First-principles data

wurtzite cadmium sulfide (space group No. 186), under uniaxial strain of +1% in the [1-100] direction by Stillinger-Weber (force field) → cell volume per atom 25.0 Å³ per atom [expt.: unstrained CdS (P63mc): volume = 25.12 Å³/atom (diffraction)]
MgHg4SeTe4 (space group No. 160) by r2SCAN+D3(BJ)-ATM → cell volume per atom 33.5 Å³ per atom
Bi3S3O2 (space group No. 139), under uniaxial strain of +1.5% in the [100] direction by r2SCAN+D3(BJ) → c-axis lattice parameter 42.30 Å, mass density 7.607 g/cm3, mean nearest-neighbour distance 2.398 Å, shortest bond length from O to its first coordination sphere 2.326 Å, maximum distance from O to its first-shell neighbors 2.352 Å, average transverse strain -0.520 % [expt.: unstrained Bi3S3O2 (I4/mmm): a = 3.967, c = 41.285 Å (diffraction)]
Zr2TaS5Se (space group No. 156), same cell size and shape as TaMo2S5Se by rVV10 → mean nearest-neighbour distance 2.524 Å, average distance from the Zr site to its 6 nearest neighbors 2.564 Å
PtRh2Cu (space group Cmmm) by DFT (r2SCAN) (remark: without LO-TO splitting) → top zone-centre optical mode 248 cm^-1
Co3Fe2MnSi6 (space group No. 12) by DFT (r2SCAN) (remark: doubtful) → cell volume per atom 10.4 Å³ per atom
Ca6Si2O (space group No. 225) by r2SCANh → calculated E_gap 0.89 eV
TiPS (space group P4/nmm), on the lattice of ZrPS by hybrid DFT (HSE06) → electronic DOS in a window of about ±0.2 eV centered on the Fermi energy 0.289 states/eV per atom
Pd2Mg5Sr (space group No. 71) by optB88-vdW (remark: doubtful: it includes the strain energy of another functional's geometry) → heat of formation -0.48 eV atom⁻¹
AgCu (space group No. 187) by DFT (PBEsol) → bulk resistivity at room temperature 3.3 μΩ·cm
GaInBP3 (space group No. 186) by DFT (PBEsol) (remark: without LO-TO splitting) → top zone-centre optical mode 679 cm^-1
CaNaClBr2 (space group No. 63) by hybrid DFT (HSE06) → calculated E_gap 5.43 eV